Crystal & Space group & Case & measured & Method & Remark & Result \\
\hline
ZrHfPt & P4/nmm, no. 129 & - & - & GGA-PBEsol & - & K$_{0}$ 157 GPa \\
MgTe (magnesium telluride) & R-3m, no. 166 & -1% uniaxial strain along [11-20] & unstrained MgTe (phase not stated): density = 3.86 g/cm³ & HSE06+D3 & - & unit cell dimension c 21.45 angstrom; theoretical density 3.843 g/cm^3; average nearest-neighbor distance 2.772 angstrom; shortest Te–X distance (X in the first shell) 2.772 angstrom; first-shell Te bond distance (max.) 2.882 angstrom; average lateral strain 0.348 % \\
V$_{3}$Ta$_{2}$WC$_{6}$ & P4mm, no. 99 & - & - & GGA-PBEsol & - & density of states N(E) averaged over approximately E$_{F}$ ± 0.4 eV 0.473 states/eV per atom; Voigt–Reuss–Hill shear modulus 215.7 GPa; polycrystalline Young's modulus (Hill) 531.1 GPa; C11 641.3 GPa; C12 254.7 GPa; C13 126.5 GPa \\
Fe$_{2}$Co$_{3}$Sn & P-3m1, no. 164 & on the lattice of Fe2Co3Ge & - & PBEsol+SOC & - & density of states N(E) averaged over approximately E$_{F}$ ± 0.2 eV 1.172 states/eV per atom; largest local spin magnetic moment μ$_{spin}$ 2.719 Bohr magnetons; largest orbital moment magnitude on any atom 0.062 Bohr magnetons \\
NSe$_{2}$O & P-1, no. 2 & - & - & TASK & - & CBM effective mass 1.80 m_e \\
ZnP$_{2}$ (zinc diphosphide) & Pna2$_{1}$, no. 33 & - & ZnP2 (P21/c): hole mass = 4.27 m_e (along a, exciton reflectivity and transmission spectra) & r²SCAN & doubtful & hole effective mass (harmonic mean over directions) 0.411 m_e \\
AlS (aluminium monosulfide) & R-3m, no. 166 & - & - & rev-vdW-DF2 & - & lowest zone-center optical phonon frequency (negative if imaginary) 87.78 1/cm; κ$_{l}$,avg (300 K) 25.98 W/(m K); lattice thermal conductivity κ$_{⊥}$ (normal to c) at 300 K 37.72 W/(m K); c-axis lattice thermal conductivity at 300 K 2.494 W/(m K); directionally averaged lattice thermal conductivity at 300 K without isotope scattering 26.34 W/(m K) \\
Cs$_{2}$SiS$_{3}$ & C2/m, no. 12 & - & - & LDA & - & E$_{form}$ -1.27 eV per atom \\
ordered TiS0.5Se0.5Te & #156 & at the lattice parameters of Hf2SSeTe2 & - & PBEsol+DMFT & - & largest lasting magnetic moment of any d shell in the paramagnetic regime 0.140 Bohr magnetons; maximum instantaneous local moment of a d shell 1.513 Bohr magnetons; quasiparticle mass enhancement 1/Z 1.163 \\
Ag$_2$BeSe$_4$Ti & I$\bar{4}$, No. 82 & at 3 GPa & - & HSE06 & - & lowest zone-center optical phonon frequency (negative if imaginary) 25.03 1/cm \\
ZnTeO4 & P2/c & +3.6% biaxial strain in the (010) plane & - & GGA-PBEsol & - & lowest zone-center optical phonon frequency (negative if imaginary) 103.2 1/cm \\
CsRbNiO$_{2}$ & Cmcm, no. 63 & - & - & PBEsol+U & doubtful: it includes the strain energy of another functional's geometry & excess enthalpy over a mechanical mixture of I4/mmm Cs$_{2}$NiO$_{2}$ and I4/mmm Rb$_{2}$NiO$_{2}$ 6.801 meV atom⁻¹ \\
Na2LaBiTe4 & P2/m & - & - & vdW-DF2 & doubtful & hole effective mass (harmonic mean over directions) 0.404 m_e \\
RuCoNiAl$_{3}$ & P3m1, no. 156 & - & - & HSE12s & - & density of states N(E) averaged over approximately E$_{F}$ ± 0.2 eV 0.336 states/eV per atom \\
Sr$_{2}$MgCdAl$_{8}$ & Immm, no. 71 & - & - & HISS & - & density of states N(E) averaged over approximately E$_{F}$ ± 0.4 eV 0.361 states/eV per atom; excess enthalpy over a mechanical mixture of P6/mmm SrMgAl$_{4}$ and P6/mmm SrCdAl$_{4}$ 0.559 meV atom⁻¹ \\
HfMoSn$_{2}$S$_{8}$ & C2/m, no. 12 & at 0.5 GPa & - & r²SCAN & - & lattice parameter along the a axis 12.57 angstrom; b 7.384 angstrom; unit cell dimension c 7.063 angstrom; theoretical density 4.658 g/cm^3; average nearest-neighbor distance 2.483 angstrom; shortest Hf–X distance (X in the first shell) 2.545 angstrom \\
Ta$_{3}$W$_{3}$Li$_{4}$ & Amm2, no. 38 & - & - & LDA & - & cell volume per atom 15.9 Å³/atom \\
BaAuO$_{2}$ & P6$_{3}$/mmc, no. 194 & +2.25% shear strain between [0001] and [11-20] & - & HSE06 & doubtful: the run may have ended in a false, metastable or unconverged electronic or spin state & lowest zone-center optical phonon frequency (negative if imaginary) -552.4 1/cm \\
CdHgZnS$_{3}$ & Imm2, no. 44 & - & - & LDA & - & E$_{form}$ -0.61 eV per atom \\
CdI2-type germanium(II) iodide & - & +1.5% biaxial strain in the (0001) plane & - & LDA & - & strain energy per atom 2.176 meV atom⁻¹; avg. in-plane stress (+ = tension) 0.731 GPa \\
ZrGeO4 & I41/a & -1.5% biaxial strain in the (001) plane & - & PET-MAD-S 1.6 (machine-learned potential) & - & strain energy per atom 7.166 meV atom⁻¹; avg. in-plane stress (+ = tension) -7.446 GPa \\
YInS$_{2}$ & P6$_{3}$/mmc, no. 194 & - & - & r²SCAN & - & cell volume per atom 25.7 Å³/atom \\
2H-VSe2 & P63/mmc & - & - & rVV10 & - & density of states N(E) averaged over approximately E$_{F}$ ± 0.2 eV 0.291 states/eV per atom; near-E$_{F}$ spin polarization -46.16 %; largest local spin magnetic moment μ$_{spin}$ 0.938 Bohr magnetons \\
InSBr (indium thiobromide) & Pmn2$_{1}$, no. 31 & - & - & r2SCAN+D3(BJ) & - & E$_{form}$ -0.96 eV per atom \\
TlTeH & P-1, no. 2 & +0.8% biaxial strain in the (100) plane & - & rVV10 & - & cell volume per atom 30.1 Å³/atom \\
MgIn$_{2}$GeO$_{6}$ & R3, no. 146 & - & - & AM05 & - & calculated direct band gap 2.090 eV \\
Ta$_{4}$GaInC$_{2}$ & P-6m2, no. 187 & - & - & SOGGA & - & E$_{form}$ -0.53 eV per atom \\
CsGaSbH & P3m1, no. 156 & - & - & PBE0-1/3 & - & calculated energy gap 2.47 eV \\
PdPtZn$_{10}$ & C2/m, no. 12 & - & - & PET-OMat-S (machine-learned potential) & - & cell volume per atom 14.6 Å³/atom \\
Ru$_{2}$IrAg & Pmmm, no. 47 & - & - & GGA-PBEsol & - & Poisson's ratio (Hill) 0.268; isotropic aggregate V$_{P}$ 5.428 km/s; isotropic aggregate V$_{S}$ 3.057 km/s; Debye temperature derived from elastic moduli 417.1 K \\
ZrNiSn (zirconium nickel stannide) & P6$_{3}$mc, no. 186 & on the lattice of ZrPdSn & - & r²SCAN & - & average nearest-neighbor distance 2.687 angstrom; average Ni-site bond length (7 nearest neighbors) 2.728 angstrom \\
Li2SnGeSe3S & Cm & - & - & HSE06 & - & calculated energy gap 2.18 eV \\